Simulation summary

Bi<sub>2</sub>Mg<sub>2</sub>Ca (P-3m1), under uniaxial strain of -1.5% in the [11-20] direction by PBEsol → length of lattice vector a 4.733 Å, c-axis lattice parameter 7.616 Å, theoretical density 5.752 g cm⁻³, mean NN distance 2.972 Å, shortest Bi–neighbor distance in the first coordination shell 2.902 Å, longest Bi–X distance (X = first-shell neighbor) 3.280 Å; vs observed: unstrained Bi2Mg2Ca (Al2CaSi2 type, P-3m1): density 5.8 g/cm³ (direct density measurement); unstrained Bi2Mg2Ca (CaAl2Si2 type, trigonal, P-3m1): a = 4.733, c = 7.678 Å (300 K, neutron powder diffraction)
In<sub>6</sub>Se<sub>7</sub> (P2<sub>1</sub>/m), under uniaxial strain of +2% in the [100] direction by r2SCAN → length of lattice vector a 9.716 Å, lattice parameter b 4.078 Å, c-axis lattice parameter 17.78 Å, theoretical density 5.966 g cm⁻³, mean NN distance 2.728 Å, shortest Se–neighbor distance in the first coordination shell 2.657 Å; vs observed: In6Se7 (P21/m): a = 9.433, b = 4.068 Å (300 K, powder X-ray diffraction, on the paper's own axes)
Pb<sub>3</sub>SnO<sub>4</sub> (I4mm), (001) plane strained biaxially by -2.4% by rev-vdW-DF2 → length of lattice vector a 5.493 Å, c-axis lattice parameter 10.36 Å, theoretical density 8.549 g cm⁻³, mean NN distance 2.244 Å, shortest O–neighbor distance in the first coordination shell 2.195 Å, longest O–X distance (X = first-shell neighbor) 2.328 Å
ZrAg<sub>2</sub>BaTe<sub>4</sub> (Cmm2), at 4 GPa by PBE → length of lattice vector a 8.642 Å, lattice parameter b 10.18 Å, c-axis lattice parameter 5.594 Å, theoretical density 6.443 g cm⁻³, mean NN distance 2.821 Å, shortest Te–neighbor distance in the first coordination shell 2.708 Å
LaLuO3 (P3m1) by PBEsol → length of lattice vector a 3.729 Å, c-axis lattice parameter 5.855 Å, theoretical density 8.522 g cm⁻³, mean NN distance 2.255 Å, shortest O–neighbor distance in the first coordination shell 2.117 Å, longest O–X distance (X = first-shell neighbor) 3.084 Å
face-centered cubic Rh by r2SCAN → length of lattice vector a 3.804 Å, theoretical density 12.41 g cm⁻³, mean NN distance 2.690 Å; vs observed: a = 3.796 Å (fcc, 293 K), density 12.5 g/cm³ (cubic)
Ru<sub>2</sub>BiLaO<sub>6</sub> (R3) by PBE → length of lattice vector a 5.766 Å, c-axis lattice parameter 13.13 Å, theoretical density 8.511 g cm⁻³, mean NN distance 2.122 Å
Ga<sub>2</sub>InScO<sub>6</sub> (R3) by PBEsol → length of lattice vector a 5.192 Å, c-axis lattice parameter 14.04 Å, theoretical density 6.008 g cm⁻³, mean NN distance 1.977 Å, shortest Ga–neighbor distance in the first coordination shell 1.948 Å, longest Ga–X distance (X = first-shell neighbor) 2.074 Å
Ce2CdHgO6 (R32), +3.6% biaxial strain in the (11-20) plane by PBEsol → length of lattice vector a 5.935 Å, c-axis lattice parameter 15.91 Å, theoretical density 7.368 g cm⁻³, mean NN distance 2.181 Å, shortest O–neighbor distance in the first coordination shell 2.150 Å, longest O–X distance (X = first-shell neighbor) 2.299 Å
Zn<sub>3</sub>CaO<sub>4</sub> (I-42m) by r2SCAN → length of lattice vector a 4.787 Å, c-axis lattice parameter 9.114 Å, theoretical density 4.775 g cm⁻³, mean NN distance 2.010 Å, shortest Zn–neighbor distance in the first coordination shell 1.974 Å, longest Zn–X distance (X = first-shell neighbor) 1.992 Å
Fe<sub>5</sub>HgO<sub>8</sub> (I-4m2) by PBE+U → length of lattice vector a 6.150 Å, c-axis lattice parameter 8.880 Å
ordered Ge<sub>0.125</sub>Si<sub>0.875</sub> (P3m1) by r2SCAN → length of lattice vector a 3.847 Å, c-axis lattice parameter 12.73 Å, theoretical density 2.740 g cm⁻³, mean NN distance 2.361 Å
KNiTiF7 (Cmcm) by PBE+U → length of lattice vector a 6.335 Å, lattice parameter b 10.86 Å, c-axis lattice parameter 7.832 Å
Ni<sub>3</sub>YSr<sub>2</sub>O<sub>8</sub> (P4/mmm) by PBE+U → length of lattice vector a 3.861 Å, c-axis lattice parameter 11.41 Å
Nb<sub>2</sub>Fe<sub>2</sub>CaO<sub>9</sub> (Cmc2<sub>1</sub>) by PBE+U → length of lattice vector a 24.22 Å, lattice parameter b 5.527 Å, c-axis lattice parameter 5.502 Å
Pd<sub>2</sub>AuAgLi<sub>2</sub>O<sub>4</sub> (Pmm2) by PBE → length of lattice vector a 3.006 Å, lattice parameter b 4.442 Å, c-axis lattice parameter 19.25 Å, theoretical density 7.695 g cm⁻³, mean NN distance 2.072 Å, shortest Ag–neighbor distance in the first coordination shell 2.243 Å
VTaO<sub>5</sub> (Pm), at 10 GPa by PBE → length of lattice vector a 3.722 Å, lattice parameter b 3.567 Å, c-axis lattice parameter 6.123 Å, theoretical density 6.383 g cm⁻³, mean NN distance 1.822 Å, shortest V–neighbor distance in the first coordination shell 1.680 Å
WCo2Ni2Si7 (R3m), +0.5% biaxial strain in the (0001) plane by PBEsol → length of lattice vector a 3.792 Å, c-axis lattice parameter 38.10 Å, theoretical density 6.463 g cm⁻³, mean NN distance 2.315 Å, shortest W–neighbor distance in the first coordination shell 2.338 Å, longest W–X distance (X = first-shell neighbor) 2.736 Å
Nb<sub>2</sub>ZrHfO<sub>8</sub> (P2/m), under uniaxial strain of +1.5% in the [010] direction by PBE → length of lattice vector a 6.151 Å, lattice parameter b 3.622 Å, c-axis lattice parameter 6.165 Å, theoretical density 7.498 g cm⁻³, mean NN distance 2.166 Å, shortest Nb–neighbor distance in the first coordination shell 2.158 Å
rutile-type ZrO<sub>2</sub> (P4<sub>2</sub>/mnm), (001) plane strained biaxially by +0.5% by PBEsol → length of lattice vector a 4.878 Å, c-axis lattice parameter 3.233 Å, theoretical density 5.320 g cm⁻³, mean NN distance 2.100 Å, shortest O–neighbor distance in the first coordination shell 2.100 Å, longest O–X distance (X = first-shell neighbor) 2.108 Å; vs observed: unstrained ZrO2 (phase not stated): density 5.9 g/cm³ (ceramic, printed as specific gravity)
TiZrHfSe<sub>6</sub> (R3) by PBE+D3(BJ) → length of lattice vector a 6.323 Å, c-axis lattice parameter 17.95 Å, theoretical density 6.342 g cm⁻³, mean NN distance 2.597 Å
NbAlO<sub>4</sub> (Cmmm), (001) plane strained biaxially by -1% by PBE → length of lattice vector a 6.368 Å, lattice parameter b 6.520 Å, c-axis lattice parameter 3.011 Å, theoretical density 4.885 g cm⁻³, mean NN distance 1.946 Å, shortest Nb–neighbor distance in the first coordination shell 1.964 Å
InGaSSe (Pm) by PBE+D3(BJ) → length of lattice vector a 6.610 Å, lattice parameter b 3.819 Å, c-axis lattice parameter 16.04 Å, theoretical density 4.847 g cm⁻³, mean NN distance 2.486 Å, β (conventional cell) 90.04 °
AlInGe (P6<sub>3</sub>/mmc), at 4 GPa by PBEsol → length of lattice vector a 4.608 Å, c-axis lattice parameter 6.286 Å, theoretical density 6.160 g cm⁻³, mean NN distance 2.804 Å, shortest Ge–neighbor distance in the first coordination shell 2.661 Å, longest Ge–X distance (X = first-shell neighbor) 2.661 Å